TiNbCo6 [P4/mmm] / r²SCAN+rVV10 / near-Fermi-level density of states (DOS, window half-width ≈ 0.2 eV): 0.798 states/eV per atom
ScB5N6 [P-6m2] / PBE+D3(BJ) / calculated density: 2.486 g/cm^3 / ⟨dNN⟩: 1.584 Å / unit-cell parameter a: 2.743 Å / lattice parameter c: 18.76 Å / average Sc-site bond length (3 nearest neighbors): 1.584 Å
BiNbTe4 [Imma], +0.5% biaxial strain in the (010) plane / PBEsol / cell volume per atom: 33 A^3/atom
CdCoS2 [R3m] / LDA / near-Fermi-level density of states (DOS, window half-width ≈ 0.2 eV): 0.696 states/eV per atom / ⟨vF⟩: 3.120 10⁵ m/s / spin polarization near EF: -1.67 % / highest spin magnetic moment among all atomic sites: 1.217 Bohr magnetons
Na2Se [P6_3/mmc], at 0.5 GPa / MACE-MPA-0+D3(BJ) (machine-learned potential) / cell volume per atom: 21 A^3/atom [experiment: Na2Se (Fm-3m) at ambient pressure: volume 26.31 Å³/atom (diffraction)]
Au6SnGe [Pmm2] / PET-OMAD-S (machine-learned potential) (remark: without LO-TO splitting) / top zone-centre optical mode: 141 1/cm
ZrTi3Si4 [Pm], -0.5% biaxial strain in the (001) plane / LDA / near-Fermi-level density of states (DOS, window half-width ≈ 0.2 eV): 0.299 states/eV per atom / ΔE vs. the undeformed cell: 0.921 meV per atom / average of the two in-plane principal stresses (tension taken as positive): -1.517 GPa
Al2NP [P3m1] / PBEsol / cell volume per atom: 15 A^3/atom